{"formula": "Pr2Sc2As2O3", "sg": "I4/mmm", "xc": "DFT-r2SCAN", "E_form [eV per atom]": -2.70}
{"formula": "Li2MgH4 (lithium magnesium hydride)", "sg": "I4/mmm", "xc": "r2SCAN+rVV10", "pressure coefficient of the mean refractive index [10⁻³ per GPa]": 5.83, "maximum stress-optic coefficient [per TPa]": 19.14, "maximum M_2 (longitudinal acoustic mode) [10⁻¹⁵ s³/kg]": 2.54, "maximum Brillouin figure of merit n⁷p²/(ρv) [10⁻⁹ m² s/kg]": 278}
{"formula": "Mg3SbN", "sg": "Pm-3m", "observed": "Mg3SbN (Pm-3m): smallest direct gap 1.3 eV (film, 295 K, optical absorption onset)", "xc": "DFT-HSE06", "calculated E_gap [eV]": 1.42}
{"formula": "In6Te2Se7", "sg": "Cm", "xc": "r2SCAN+rVV10, averaged at 300 K", "direction-averaged hole mass [m_e]": 1.526}
{"formula": "MgAl2GeSb4", "sg": "I-4", "xc": "r2SCAN+rVV10", "cell volume per atom [Å³ per atom]": 30.1}
{"formula": "LiGaCl4", "sg": "I-4", "xc": "DFT-r2SCAN", "maximum thickness-shear electromechanical coupling coefficient k² [%]": 4.3, "maximum e31,f [C/m2]": 0.12, "maximum energy harvesting figure of merit e31,f²/ε [GPa]": 0.4}
{"formula": "beta-K2SO4-type Cs2SeO4", "sg": "Pnma", "xc": "DFT-HSE06", "calculated E_gap [eV]": 6.19}
{"formula": "InSeCl", "sg": "R3m", "xc": "r2SCAN+rVV10", "remark": "or more", "m_h* along the heaviest direction [m_e]": 50}
{"formula": "ZrCuSi (zirconium copper silicide)", "sg": "P63/mmc", "xc": "DFT-PBE", "magnetization M [Bohr magnetons per atom]": 0.00}
{"formula": "Li3WAl4 intermetallic", "sg": "Im-3m", "xc": "DFT-r2SCAN", "electrical resistivity at 300 K [μΩ-cm]": 25.0}
{"formula": "Ba2BiSb2 (barium bismuth antimonide)", "sg": "Immm", "xc": "r2SCAN+rVV10", "solar-weighted absorptance of a planar surface [%]": 54, "quasi-static Q_LSPR (−ε_1/ε_2) at 1550 nm": 0.46, "optical reflectance for 1550 nm light [%]": 47, "visible light transmittance of a film 10 nm thick [%]": 36, "reflectance contrast between polarisations at 1550 nm [points]": 62, "intermediate-to-maximum principal plasma frequency ratio": 0.51}
{"formula": "Ba2SeO5", "sg": "I4mm", "xc": "DD-r2SCANH with spin-orbit coupling", "calculated E_gap [eV]": 5.45}
{"formula": "Bi3SbBrCl3", "sg": "C2/m", "xc": "r2SCAN+rVV10", "calculated E_gap [eV]": 0.65}
{"formula": "SrScHO2", "sg": "P4/mmm", "xc": "PBEsol, harmonic", "lowest Γ-point optical phonon frequency (PBEsol, negative if imaginary) [cm-1]": -69, "highest zone-centre vibrational frequency in PBEsol neglecting LO–TO splitting [cm-1]": 1739, "min ω_ph(q) over cell-doubling q (PBEsol, < 0 if imaginary) [cm-1]": -222, "most negative phonon frequency (PBEsol, 0 if no imaginary modes) [cm-1]": -222, "ω_max (PBEsol phonons) [cm-1]": 1930}
{"formula": "NaPa3O8 (sodium protactinium oxide)", "sg": "C2/m", "case": "gap: HSE06, wavelength: 589, thickness: 500", "xc": "r2SCAN+rVV10", "calculated Kane energy at the minimum direct band gap [eV]": 0.09}
{"formula": "TiTaW2 intermetallic", "sg": "Fm-3m", "xc": "PET-OMAD", "isochore slope dP/dT at 300 K computed with a machine-learned force field [MPa/K]": 4.24}